Simulation summary

Crystal & Symmetry & System & measured & Theory & Remark & Result \\
\hline
MnCrO$_4$ & Cmmm, #65 & neutral manganese vacancy (V$_{Mn}$), 24-atom cell, from the pure elements & - & r²SCAN & doubtful: it includes the strain energy of another functional's geometry & formation energy 8.80 eV \\
InSe & R3m, #160 & isolated sheet, 2 layers & - & optB88-vdW & - & ionization energy 5.81 eV \\
A15 GaMo$_3$ & - & aluminum substitutional on gallium (Al$_{Ga}$), 1 in 8 & - & r²SCAN & - & lattice constant a 4.947 Å; mean distance from the doped site to its 12 nearest neighbours 2.764 Å; change in volume per atom 0.033 % \\
LaB$_6$(110) slab & Pm$\bar{3}$m, #221 & 5.8 Å film & - & r²SCAN & - & surface energy 2.92 J/m2 \\
Bi$_2$Sb$_4$Se$_2$Te$_7$ & C2/m, #12 & isolated sheet, 2 layers & - & PBE+D3(BJ) & - & mean distance to the nearest neighbour 3.004 Å; height between the outermost atoms 17.43 Å; mean spacing of the layers 9.969 Å \\
HfN & P63/mmc & (10-10) surface, 5.5 Å film & - & vdW-DF2 & - & density of states within about 0.2 eV of the Fermi level 0.246 states/eV per atom \\
Al$_2$TaSc & Pmn2$_1$, #31 & - & - & BLYP & doubtful: it includes the strain energy of another functional's geometry & formation energy -0.22 eV/atom \\
MoSe$_2$ & - & isolated sheet & - & HSE06@PBE & - & ionization energy 5.42 eV \\
Nb$_2$O$_5$ & Cm, #8 & - & Nb2O5 (C2/c): volume = 11.91 Å³/atom (diffraction) & r²SCAN & - & volume 12.8 Å³/atom \\
AlZr$_2$C MAX phase(11$\bar{2}$0) slab & P6$_3$/mmc, #194 & 4.9 Å film & - & PBEsol & - & mean distance to the nearest neighbour 2.319 Å; distance between the film's outermost nuclei 3.133 Å; shortest distance between two atoms 2.159 Å \\
Sb2SSeTe & R3m & ultrathin sheet, layer count 2 & - & HSE06@PBE & - & calculated smallest direct gap 0.678 eV \\
FeB-type PtY(010) slab & - & 6.7 Å film & - & PBEsol & - & mean distance to the nearest neighbour 2.815 Å; distance between the film's outermost nuclei 4.262 Å; shortest distance between two atoms 2.776 Å \\
Si$_6$C$_5$Ge & P1, #1 & nitrogen substitutional on carbon (N$_{C}$) (site 3 of 5), 1 in 10 & - & PBE & - & density of states within about 0.4 eV of the Fermi level 0.123 states/eV per atom \\
SnGeSe$_4$ & P2/m, #10 & - & - & PBE+D3(BJ) & - & volume 23.7 Å³/atom \\
WC-type NbN(11$\bar{2}$0) slab & - & 5.8 Å film & - & LDA & - & mean distance to the nearest neighbour 2.091 Å; distance between the film's outermost nuclei 4.175 Å; shortest distance between two atoms 2.032 Å \\
Pd & Fm$\bar{3}$m, #225 & - & - & r²SCAN & doubtful & density of states within about 0.4 eV of the Fermi level 1.567 states/eV per atom \\